Computed values

CdNa2SSe3Sn (Cm, No. 8)
functional: HSE06
theoretical minimum direct energy gap: 2.035 eV

Co2Ga4NiY (R-3m, No. 166)
functional: HISS
theoretical energy band gap: 0.00 eV

Co2GaSc3 (P4/mmm, No. 123), spins ferromagnetic
functional: BEEF-vdW
E_f: -0.46 eV/atom

Cu4ScZr3 (P4/mmm, No. 123)
functional: r2SCAN
lattice parameter a: 3.243 Å
lattice parameter c: 13.08 Å
density ρ: 6.916 g cm⁻³
⟨d_NN⟩: 2.813 Å

pyrochlore scandium disilicate (Fd-3m, No. 227)
functional: PBEsol
remark: without LO-TO splitting
ω_max(Γ): 858 cm⁻¹

bismuth sulfide (Bi2S3) (Pccn, No. 56), +1.6% biaxial strain in the (001) plane
functional: PBEsol
remark: doubtful
average electron effective mass: 0.57 mₑ
lab value: Bi2S3 (Pnma): electron mass 0.76 m_e (polycrystal, 3.4e+19 carriers per cm³, 295 K)

BeMgSe4Zn2 (Aem2, No. 39)
functional: r2SCAN
theoretical energy band gap: 2.69 eV

GeSn2Zn3O6 (P4mm)
functional: r2SCAN+rVV10
hole effective mass (harmonic mean over directions): 0.873 mₑ

F6MoRa (R-3m, No. 166), +1% biaxial strain in the (11-20) plane
functional: r2SCAN
remark: doubtful: the cells may be in different spin or electronic states, so their differences needn't come from the stated change
strain energy per atom: -17.32 meV per atom

GaIr2Mn2SiTi2 (C222, No. 21), spins up-up-down
functional: PBEsol
remark: doubtful
D(E) averaged from about 0.4 eV below to about 0.4 eV above E_F: 0.742 states/eV per atom
largest on-site spin moment: 0.410 μB

BaMoS4 (I41/a, No. 88), +2.4% biaxial strain in the (001) plane
functional: HSE06
(001) out-of-plane strain: -2.507 %

Rb3NbO8 (I-42m)
functional: evGW@r2SCAN
theoretical minimum direct energy gap: 7.206 eV